Computed values

Cd₃SSe₂ (Cm) | AM05 | theoretical largest gap near E_F 0.867 eV | theoretical energy gap between occupied and unoccupied states 0.867 eV
Li₂MnCl₄ (Fmmm) | GGA-PBE | theoretical largest gap near E_F 2.407 eV | theoretical energy gap between occupied and unoccupied states 2.407 eV
thortveitite-type Sc₂Si₂O₇, V_O× center (site 3 of 3), 33-atom cell | GGA-PBEsol | theoretical largest gap near E_F 2.398 eV | theoretical energy gap between occupied and unoccupied states 2.398 eV
BeHgZn₂Te₄ (Pm), Teᵢ× center, 32-atom cell | HSE06@PBE | theoretical largest gap near E_F 1.645 eV | theoretical energy gap between occupied and unoccupied states 1.645 eV
MgCd₂ZnO₄ (Pm), Oᵢ× center, 32-atom cell | HSE06@PBE | theoretical largest gap near E_F 2.114 eV | theoretical energy gap between occupied and unoccupied states 2.114 eV
YAl2N3 (P-3m1) | GGA-PBE | theoretical largest gap near E_F 0.647 eV | theoretical energy gap between occupied and unoccupied states 0.647 eV
Ge₃SiO₈ (R-3), Al_Ge center, 1 in 6 | HSE06+D3(BJ) (remark: doubtful: the moment doesn't fit the electron count, so bands are partly filled on this k-mesh) | theoretical largest gap near E_F 3.616 eV | theoretical energy gap between occupied and unoccupied states 0.000 eV | total spin magnetic moment of the cell 0.502 Bohr magnetons | largest atomic spin magnetic moment 0.046 Bohr magnetons
Ba₂ZrSnO₆ (P4/mmm), V_O× center (next to 2 Sn), 30-atom cell | LAK | theoretical largest gap near E_F 1.244 eV | theoretical energy gap between occupied and unoccupied states 1.244 eV [expt.: undoped BaZr0.5Sn0.5O3 (alloy, Pm-3m): band gap 4.2 eV (UV-vis diffuse reflectance at room temperature)]